Calculated properties

zinc blende aluminium arsenide was studied in DD-r2SCANH with spin-orbit coupling, where its calculated electronic band gap equals 2.25 eV. As measured, it has a band gap of 2.16 eV.
Within r2SCAN+U, SrNi2F6 (space group P-31m) is found to have a shear modulus G of 29 GPa and a tensile modulus of 77 GPa.
The (10-12) surface of MoN2 (molybdenum dinitride) (space group P-6m2) was studied in DFT-r2SCAN (remark: may be polar), where its surface energy per unit area equals 2.49 J/m².
The (041) surface of CaNiIn2 (space group Cmcm) (no spin) was studied in DFT-r2SCAN, where its surface energy per unit area equals 0.92 J/m².
Within DFT-r2SCAN, the (21-2) surface of Sr3Al3N5 (space group P-1) is found to have a surface energy per unit area of 1.19 J/m².
Within DFT-HSE06, Sc2TiO5 (space group Cmc21) is found to have a calculated lowest direct bandgap of 5.03 eV.
Within r2SCAN+rVV10, the (001) surface of Na2Bi4O7 (space group P-1) is found to have an ionization potential (IP) of 4.31 eV.
Ga2AlTe3 (space group C2/m) was studied in r2SCAN with spin-orbit coupling, where its signed inversion gap at the r2SCAN level (positive if normal, negative if inverted) equals 1.74 eV.
Sc2GeTe4 (space group C2/m) was studied in DFT-HSE06, where its calculated lowest direct bandgap equals 1.27 eV and its calculated energy gap including spin-orbit interaction equals 0.69 eV.
La4Ce7O20 (space group P-1) was studied in DFT-r2SCAN, where its volumetric mass density equals 6.59 g/cm^3, its energy above the convex hull of competing phases equals -8 meV/atom and its cohesive energy per atom equals 6.95 eV/atom.
wurtzite-stannite Cu2CdGeS4 (space group Pmn21) (temperature: 300, carriers: holes, doping: 19) was studied in r2SCAN's bands with HSE06's correction to the gap (with spin-orbit coupling), where its calculated energy gap including spin-orbit interaction equals 1.66 eV. Experiment gives Cu2CdGeS4 (Pmn21) a band gap of 2.05 eV (orthorhombic wurtzite-like, quoted from earlier experiment).
Within DFT-HSE06, Ca6PbO8 (space group Fm-3m) is found to have a cell volume per atom of 14.7 Å³ per atom.
Ra2MnTiO5 (space group Ima2) was studied in r2SCAN+U, with PBEsol+U's ε∞, where its wavenumber of the highest vibrational mode at the Brillouin zone center with TO–LO splitting equals 738 1/cm and its maximum refractive index n over all polarization directions equals 2.35.
GaAl4Sb5 (space group Imm2) was studied in DD-r2SCANH with spin-orbit coupling, where its calculated electronic band gap equals 1.43 eV. Experimentally, Al0.8Ga0.2Sb (alloy, F-43m) has a band gap of 1.49 eV (300 K, cast ingot, p-type 8.6e17 to 2.8e18 cm-3, optical).
Within r2SCAN+rVV10, Ba2CuO3 (space group Immm) (remark: without LO-TO splitting) is found to have an ω_max(Γ) of 459 1/cm.
ZnHfN2 (space group P3m1) was studied in r2SCAN+rVV10, where its cell volume per atom equals 11.9 Å³ per atom.
KBaW3O10 (space group C2/m) (no spin) was studied in r2SCAN+rVV10, where its calculated electronic band gap equals 0.00 eV.
Within Boltzmann transport at a constant relaxation time (r2SCAN's bands fitted to HSE06's, with spin-orbit coupling), FeSi-type ruthenium monosilicide is found to have an n-type PF_max (600 K, τ = 10 fs) of 86.9 μW/(cm K²), a maximum n-type power factor along the best axis at 600 K (τ = 10 fs) of 86.9 μW/(cm K²), a peak thermoelectric power factor (PF) for holes at 600 K with a constant relaxation time of 10 fs of 41.2 μW/(cm K²), a p-type PF_max (best axis, 600 K, τ = 10 fs) of 41.2 μW/(cm K²), an intrinsic (undoped) thermoelectric power at 600 K of 11 uV/K and an electron conductivity effective mass at n = 10²¹ cm⁻³ and 600 K of 1.80 m_e.
Sc4Bi3Se (space group P4/mmm) (element: Se) was studied in r2SCAN+rVV10, harmonic, where its minimum optical phonon frequency at q = 0 (r2SCAN, imaginary given as negative) equals 42 1/cm, its ω_max(Γ) (r2SCAN, no LO-TO splitting) equals 239 1/cm, its ω_min at cell-doubling q-points (r2SCAN, negative if imaginary) equals 25 1/cm, its frequency of the most unstable phonon mode from r2SCAN (negative, or 0 if all modes are stable) equals 0 1/cm, its ω_max (r2SCAN) equals 254 1/cm and its mean phonon wavenumber at the r²SCAN level equals 135 1/cm.
Within r2SCAN+rVV10, SrY2Si3O10 (space group P-1) is found to have a cell volume per atom of 12.7 Å³ per atom. As measured, SrY2Si3O10 (P-1) has a volume of 12.83 Å³/atom (diffraction).
Within r2SCAN+U+rVV10, IrP2 (space group P21/c) is found to have a volumetric mass density of 9.27 g/cm^3 and an energy above the convex hull of competing phases of -144 meV/atom. In the lab, IrP2 (P21/c) shows a density of 9.32 g/cm³ (300 K).
Sr3AlSb3 (space group Cmce) was studied in HSE06 with independent particles, at long wavelengths, where its HSE06 independent-particle birefringence in the long-wavelength limit equals 0.099 and its long-wavelength refractive index (HSE06-IPA) equals 2.98.
Within DFT-r2SCAN, SrDy2O4 (space group Pnma) (remark: 4f moments left out) is found to have a magnetization M of 0.00 Bohr magnetons per atom.
The (0001) surface of Y3N2 (space group R-3m) was studied in r2SCAN+rVV10, where its surface energy per unit area equals 1.17 J/m².